{"formula": "Hf3Cr3C4", "sg": "P3m1", "xc": "MACE-MPA-0 (machine-learned potential)", "volume [Å³ per atom]": 12.4}
{"formula": "B1 hafnium nitride", "experiment": "a = 4.521 Å (rocksalt, diffraction), density 13.84 g/cm³ (cubic, theoretical)", "xc": "PBEsol", "lattice constant a [Å]": 4.497, "density [g/cm³]": 14.06, "mean distance to the nearest neighbour [Å]": 2.248, "shortest distance from Hf to its first shell of neighbours [Å]": 2.248, "longest distance from Hf to its first shell of neighbours [Å]": 2.248}
{"formula": "HgMg₂SeTe₂", "sg": "Imm2", "xc": "PET-MAD-S 1.6+D3(BJ) (machine-learned potential)", "formation energy [eV per atom]": -0.83}
{"formula": "BiSbS₃", "case": "2D slab", "xc": "PBE", "ionization energy [eV]": 5.95}
{"formula": "ZrTi3O8", "sg": "C2/m", "case": "at 6 GPa", "xc": "MACE-MPA-0 (machine-learned potential)", "volume [Å³ per atom]": 11.0}
{"formula": "ScSb₃Se₂Te₄", "case": "2D slab, uniaxial strain of +2.4% in the sheet plane, transverse to the shortest primitive vector", "xc": "HSE06", "calculated smallest direct gap [eV]": 1.552}
{"formula": "Ba₂CaSn₃O₉", "sg": "P4/mmm", "xc": "rigid-ion Morse (force field)", "remark": "without LO-TO splitting", "highest zone-center phonon [cm⁻¹]": 798}
{"formula": "3C-silicon carbide", "case": "pressure: 2.5 GPa", "experiment": "SiC (F-43m) at ambient pressure: volume 10.35 Å³/atom (diffraction)", "xc": "GFN1-xTB (tight binding)", "volume [Å³ per atom]": 11.1}
{"formula": "ordered Hf₀.₂₅Ti₀.₇₅O₂", "sg": "C2/m", "case": "uniaxially strained by +3% along [010]", "xc": "PBEsol", "hole mass (harmonic mean over directions) [m_e]": 1.981, "energy relative to the unstrained cell [meV/atom]": 10.67, "uniaxial stress, positive in tension [GPa]": 10.49}
{"formula": "tantalum pentoxide", "sg": "Cmmm", "xc": "PBE", "energy relative to the I4/mmm structure [meV/atom]": -109.7}
{"formula": "ordered Hg₀.₅Zn₀.₅S", "sg": "P3m1", "case": "uniaxially strained by +0.8% along [0001]", "xc": "PW91", "lowest optical phonon at the zone centre (negative if imaginary) [cm⁻¹]": 33.21}
{"formula": "SiO2", "sg": "C2221", "case": "+2% uniaxial strain along [001]", "experiment": "unstrained SiO2 (P42/mnm): optical gap 8.75 eV (single crystal, 290 K, optical absorption threshold)", "xc": "GW (G₀W₀@PBE)", "calculated smallest direct gap [eV]": 8.777}